1. ScS in #194, spin-orbit: if heavy: isotropic Eliashberg theory in r²SCAN isotropic Eliashberg Tc 2.4 K [lab value: ScS (Fm-3m): superconducting temperature = 4.8 K (by specific heat, on a polycrystal)]
2. K2InGaSn4 in #19: AMSET without the carriers' screening of phonons (r²SCAN's bands fitted to HSE06's, with spin-orbit coupling) thermoelectric power from AMSET for 10¹⁹ electrons/cm³ at 900 K -446 uV/K, inverse electron lifetime due to polar phonons in the impurity-free crystal at 900 K 38.2 per ps, fraction of electron scattering due to polar phonons in the pure crystal at 900 K 72 %
3. Nb2CH in #166, (10-14) face: DFT-r2SCAN surface energy 2.25 J m-2
4. BaCaTl6 in #123: DFT-r2SCAN average volume per atom 30.4 Å^3/atom
5. Li2BaEr4Te6 in #160: DFT-r2SCAN average volume per atom 28.8 Å^3/atom
6. ScHfB4 in P6/mmm: DFT-r2SCAN formation energy from the elements -1.00 eV atom⁻¹
7. Be2InGa3Sn2As8 in #81: HSE06 with spin-orbit coupling conduction-band density of states mass md* on the n-type side 0.30 m₀, calculated difference between the lowest direct and fundamental band gaps (E_dir − Eg) 0.05 eV
8. Ga3AlN4 in P-43m: DFT-HSE06 formation energy from the elements -0.78 eV atom⁻¹
9. Ag2BeSiSe4 in #121, gap: HSE06, wavelength: 248, period: 100, width: 30, height: 150: r²SCAN with the gap of HSE06, with independent particles Re(ñ) of the film at 248 nm 3.15, optical constant k of the film at 248 nm 1.12
10. Zr2TaBeB5 in #156: DFT-r2SCAN incompressibility 245 GPa
11. Ge4Mo3N9 in #187: DFT-r2SCAN average volume per atom 11.3 Å^3/atom
12. Pt3P3S3Cl in Cc: Meep, on r²SCAN with the gap of HSE06 wire-grid polarizer extinction ratio at 248 nm 44.7 dB, optical transmission through the wire-grid polarizer (WGP) at 248 nm 41 %